mBEEF predicts that Nb$_2$S$_4$Se$_2$W in P3m1, No. 156 (+4.5% biaxial strain in the (0001) plane) has a computed energy band gap of 0.0 eV. PBEsol predicts that Fe$_2$MnNi$_7$Pd$_2$ in Pmm2, No. 25 (-1.5% biaxial strain in the (001) plane) has a distance from Pd to its farthest first-shell neighbor of 2.588 Å and an out-of-plane strain normal to (001) of 1.738 %. rev-vdW-DF2 predicts that ordered Ca$_{0.5}$Ba$_{0.5}$PTe$_{1.5}$Se$_{1.5}$ in P1, No. 1 (remark: doubtful) has a m$_h$* (harmonic average over directions) of 0.591 m0. r2SCAN gives AlPdU in P$\bar{6}$2m, No. 189 (remark: doubtful: it includes the strain energy of another functional's geometry) a formation enthalpy of -0.5 eV/atom. r2SCAN gives AgAl$_3$Mn$_2$ in P4/mmm, No. 123 (-4.5% uniaxial strain along [001], other dimensions held) a computed energy band gap of 0.0 eV. SOGGA11 gives Co$_{11}$NiRu$_2$Zn$_2$ in I4/mmm, No. 139 (-1% biaxial strain in the (001) plane) a DOS within ~0.4 eV of E$_F$ of 1.643 states/eV per atom, a spin polarisation near the Fermi level of -21.11 % and a max. atomic spin moment m$_s$ of 1.245 Bohr magnetons. GW (G0W0 from PBE) gives InN$_4$Sc$_2$Y in Pmmm, No. 47 a computed E$_g$ (direct) of 1.653 eV. r2SCAN predicts that As$_3$Ga$_2$NSb$_2$ in P3m1, No. 156 has a cell volume per atom of 25 Å³ per atom. DD-r2SCANH predicts that H$_6$Rb$_2$Si in Fm$\bar{3}$m, No. 225 (on the lattice of Cs2SiH6) has a computed energy band gap of 4.5 eV. r2SCAN+rVV10 predicts that GeC2N2Se2 in P-1 has a formation enthalpy of 0.3 eV/atom. PBEsol predicts that Rh$_3$Ta in I4/mmm, No. 139 has an elastic stiffness constant C$_{33}$ of 448.0 GPa, an elastic stiffness constant C$_{44}$ of 195.8 GPa, a polycrystalline Poisson's ratio ν (Hill average) of 0.271, an isotropic aggregate V$_P$ of 5.912 km/s, a polycrystalline shear wave velocity of 3.312 km/s and a Debye temperature from elastic constants of 452.4 K. HSE06 predicts that Al$_5$RuTi in P4/mmm, No. 123 (-3% biaxial strain in the (001) plane, other dimensions held) has a computed energy band gap of 0.0 eV. TASK predicts that C$_{30}$H$_{32}$N$_2$O$_2$ in P$\bar{1}$, No. 2 (at 1 GPa) has a computed E$_g$ (direct) of 1.079 eV. mBJ predicts that C$_2$HgN$_2$ in I$\bar{4}$2d, No. 122 (at 2 GPa) has a computed energy band gap of 5.6 eV. Measurements on C10H22MnN4O16P4 (P-1) find a = 7.441, b = 8.566, c = 9.68 Å (single crystal, 153 K, single-crystal X-ray diffraction, on the paper's own axes). r2SCAN+rVV10 predicts that C$_{10}$H$_{22}$MnN$_4$O$_{16}$P$_4$ in P$\bar{1}$, No. 2 has a lattice constant a of 7.183 Å, a lattice constant b of 8.696 Å, a cell length c of 9.408 Å, a volumetric mass density of 2.019 g/cm^3, an avg. NN distance r$_{NN}$ of 1.179 Å and a distance from phosphorus to the closest atom in its first coordination shell of 1.502 Å. GW (G0W0 from HSE06) gives AlInS$_6$Zn$_3$ in R3, No. 146 a computed E$_g$ (direct) of 3.743 eV.